Computed values

Crystal; Symmetry; System; Functional; Remark; Result; observed
CuAlSeS; Cc; -; Hartree-Fock; -; bulk modulus K 51 GPa; -
CuHg2AlSe4; I-4; -; HSE06 hybrid DFT; -; CBM effective mass 0.08 m_0; -
Zn2SiO4; I-42d, No. 122; -; r2SCAN meta-GGA; -; "lowest zone-center optical phonon frequency (negative if imaginary) 103.6 cm^-1; ε∞ (isotropic average) 3.217; directionally averaged long-wavelength refractive index 1.794; optical anisotropy Δn (ne − no) -0.020"; "Zn2SiO4 (willemite): refractive index = 1.691 (natural mineral); Zn2SiO4 (willemite, R-3): size of the birefringence = 0.03 (at 589 nm)"
Si4CGe3; Amm2, No. 38; -; GFN1-xTB (tight binding); without LO-TO splitting; top zone-centre optical mode 611 cm^-1; -
Li3AgSr4As4 (lithium silver strontium arsenide); I-42m, No. 121; -; DFT-LDA; -; "ω_max(Γ) of the simulation cell 401.4 cm^-1; excess enthalpy over a mechanical mixture of P4/nmm LiSrAs and P4/nmm AgSrAs -6.199 meV/atom"; -
Zr5Te; Cmmm; at 8 GPa; HISS; without LO-TO splitting; top zone-centre optical mode 220 cm^-1; -
ilmenite-type ZnSiO3; -; -; r2SCAN meta-GGA; -; "cell length a 4.748 Å; c 13.77 Å; D_calc 5.242 g/cm³; average nearest-neighbor distance 1.811 Å; shortest bond length from Si to its first coordination sphere 1.771 Å; largest Si–ligand distance in the first coordination shell 1.811 Å"; a = 4.746, c = 13.757 Å (ilmenite), density = 5.253 g/cm³ (ilmenite, X-ray density, powder X-ray diffraction)
Sn6SiO8; F-43m; -; optB86b-vdW+U; -; mean atomic volume 18.4 Å³/atom; Sn6SiO8 (P63mc): volume = 18.77 Å³/atom (diffraction)